First-principles data

Crystal  Space group  System  Method  Remark  Result  measured
BaPt₅  #191  -  DFT-PBEsol  -  density of states within about 0.2 eV of the Fermi energy 0.629 states/eV per atom  -
NbPtS4  P2/m  -  DFT (LDA)  -  density of states within about 0.2 eV of the Fermi energy 0.612 states/eV per atom  -
AgCuAl  #156  [11̄00], [112̄0] shear strain component = +4.5%  DFT-PBEsol  doubtful: the k-mesh, or the interpolation on it, may be too coarse  density of states within about 0.2 eV of the Fermi energy 0.293 states/eV per atom  -
8H-zinc sulfide  -  under biaxial strain of -1.5% in the (101̄0) plane  DFT (LDA)  -  calculated lowest direct bandgap 1.852 eV  unstrained ZnS (8H, P63mc): band gap 3.83 eV
In₅GaTe₂Se₄  #156  -  HSE06@PBE  doubtful: the gap is so narrow that the bands may be crossed or inverted  calculated Eg 0.14 eV  -
ScMn₂  #194  -  DFT-PBEsol  doubtful: it includes the strain energy of another functional's geometry  E_f -0.19 eV/atom  -
NaSnS2  P4/mmm  -  DFT-PBEsol  -  density of states within about 0.4 eV of the Fermi energy 0.258 states/eV per atom; total-energy difference E − E(ordered R3̄m) 48.26 meV per atom  -
FeMn₂CSi  #123  -  DFT-PBE  doubtful  magnetic moment per atom 0.42 μB/atom  -
Mg₄Zn₃O₇  #160  -  vdW-DF2  doubtful: it includes the strain energy of another functional's geometry  E_f -2.47 eV/atom  -
Ti₂Si₃C₅  #160  uniaxial ε_[11̄00] = +1.6%, ε⊥ = 0  DFT-PBEsol  -  calculated lowest direct bandgap 1.040 eV  -
RbMnSb  #129  -  DFT-PBEsol  -  magnetic moment per atom 0.00 μB/atom  -
PbZnTe₂  #160  -  DFT-PBEsol  -  calculated Eg 0.39 eV  -
PdCoTe2Se2  P2/m  -  DFT (r2SCAN)  doubtful: it includes the strain energy of another functional's geometry  E_f -0.27 eV/atom  -
CuAl2-type Zr₂Rh  -  -  BLYP  -  density of states within about 0.2 eV of the Fermi energy 1.479 states/eV per atom  -
CuAu-ordered copper indium telluride  #115  -  DFT-PBE  doubtful: it includes the strain energy of another functional's geometry  structural energy difference relative to the I4̄2d form 2.78 meV per atom  -
K₃Mo₂O₇Cl  #194  -  TPSS  -  calculated lowest direct bandgap 3.510 eV  -
Re₂Se₃Te  #156  -  PET-OMat-S (machine-learned potential)  doubtful: it includes the strain energy of another functional's geometry  E_f 0.00 eV/atom  -
HfTaC2  C2/m  C2/m order  PET-OMAD-S (machine-learned potential)  -  isotropic aggregate VS 3.492 km s⁻¹; Debye temperature (elastic) 510.7 K  -
ReO3-type tungsten trioxide  -  -3% uniaxial deformation along [110]  PET-OMAD-S (machine-learned potential)  -  energy relative to the unstrained structure 8.343 meV per atom; uniaxial tensile stress (negative in compression) -6.347 GPa  -
TiW  #65  under biaxial strain of +3% in the (010) plane  DFT-PBE  -  maximum distance from W to its first-shell neighbors 2.829 angstrom; relative change in the (010) interplanar spacing -2.966 %  -
TaPtSe₄  #10  -  DFT-PBEsol  -  density of states within about 0.2 eV of the Fermi energy 0.562 states/eV per atom  -
Sr₂HfSnO₆  #123  -  SevenNet-0 (machine-learned potential)  -  volume 14.1 Å³/atom  -
GaBNP  #187  -  rVV10  -  calculated Eg 0.88 eV  -
tetragonal perovskite lead titanate  -  under biaxial strain of +1% in the (001) plane  DFT-PBEsol  -  volume 12.5 Å³/atom  unstrained PbTiO3 (P4mm): volume 12.63 Å³/atom (diffraction)